Computed values

PBE+D4 predicts that Cu2NI in C2 has an average volume per atom of 20.0 Å³ per atom. r²SCAN+D3(BJ) gives ZnO in F-43m an average volume per atom of 11.6 Å³ per atom. Experimentally, ZnO (P63mc) has a volume of 11.90 Å³/atom (293 K, diffraction). DFT (PBEsol) predicts that GeSi3O8 in Cmmm has an average volume per atom of 8.3 Å³ per atom. vdW-DF-cx gives GeSiO4 in P21/c an average volume per atom of 8.8 Å³ per atom. DFT (PBE) predicts that InAuO in Cmme (P = 9 GPa) has an average volume per atom of 18.0 Å³ per atom. DFT (PBE) gives KBiAlTaO6 in P4mm an average volume per atom of 12.3 Å³ per atom. PET-MAD-S 1.6+D3(BJ) (machine-learned potential) predicts that ferroelectric LiNbO3 (+1.2% [0001] uniaxial strain) has an average volume per atom of 10.4 Å³ per atom. In experiments on unstrained LiNbO3 (R3c), the volume is 10.55 Å³/atom (diffraction). DFT (PBE) gives InAlP2 in P-4m2 (+1% [110] uniaxial strain) an average volume per atom of 23.5 Å³ per atom. PET-OMat-S (machine-learned potential) predicts that gamma-CuBr has an average volume per atom of 23.2 Å³ per atom. In experiments on it, the volume is 23.03 Å³/atom (diffraction). DFT (PBE) predicts that ScGaN2 in Pna21 has an average volume per atom of 13.1 Å³ per atom. DFT (PBEsol) predicts that NiCu5 in C2/m has an average volume per atom of 11.1 Å³ per atom. MACE-MPA-0+D3(BJ) (machine-learned potential) predicts that CuAlTi2O6 in R3 (-2% uniaxial strain along [1-100]) has an average volume per atom of 9.8 Å³ per atom. PBE+D4 gives Ag2GaAlO4 in Pc an average volume per atom of 13.2 Å³ per atom. DFT-LDA predicts that Co2HfSi2 in I4/mmm (+2.4% uniaxial strain along [001]) has an average volume per atom of 12.8 Å³ per atom. r2SCAN meta-GGA gives In4BAsSb4 in R-3m an average volume per atom of 24.7 Å³ per atom. MACE-MPA-0 (machine-learned potential) predicts that ScGa3N4 in P-6m2 has an average volume per atom of 11.7 Å³ per atom. Stillinger-Weber (force field) gives Zn5Se2Te3 in I-4m2 an average volume per atom of 26.2 Å³ per atom. DFT (PBE) gives Er3Ni6Ga2 in Im-3m an average volume per atom of 15.7 Å³ per atom. PET-OMAD-S (machine-learned potential) gives Tl2BiSbS4 in C2/m an average volume per atom of 25.4 Å³ per atom. r2SCAN meta-GGA gives SnGe2Si3N8 in Pm (P = 15 GPa) an average volume per atom of 11.0 Å³ per atom. MACE-MPA-0 (machine-learned potential) gives WC in Fm-3m (-0.5% biaxial strain in the (110) plane) an average volume per atom of 10.2 Å³ per atom. Experiment gives unstrained WC (P-6m2) a volume of 10.32 Å³/atom (diffraction). MACE-MPA-0 (machine-learned potential) gives β-pyrochlore CsOs2O6 an average volume per atom of 15.1 Å³ per atom. DFT (PBEsol) predicts that Y3O4Cl in P4/mmm has an average volume per atom of 16.3 Å³ per atom. PET-OMAD-S (machine-learned potential) predicts that Si5C4Ge in Cm has an average volume per atom of 11.9 Å³ per atom. RPBE predicts that NbP in I41md has an average volume per atom of 16.3 Å³ per atom. LAK gives Al6P5N in P31m an average volume per atom of 18.6 Å³ per atom. DFT (PBE) predicts that LuGaAlN3 in Imm2 has an average volume per atom of 10.7 Å³ per atom. SevenNet-0 (machine-learned potential) predicts that CoZnTe2 in R3m has an average volume per atom of 26.3 Å³ per atom. PBE+D3(BJ) gives Mo2SSe3 in P3m1 ((0001) in-plane biaxial strain of +2%) an average volume per atom of 19.7 Å³ per atom. MACE-MPA-0 (machine-learned potential) predicts that HgZn4S5 in R3m (+1% uniaxial strain along [1-100]) has an average volume per atom of 21.5 Å³ per atom. SevenNet-0 (machine-learned potential) gives Mg3Co5O8 in Pm (remark: not the ground state) an average volume per atom of 12.3 Å³ per atom. DFT (PBEsol) gives KCuH3 in I4/mcm (+2.4% [110] uniaxial strain) an average volume per atom of 11.1 Å³ per atom.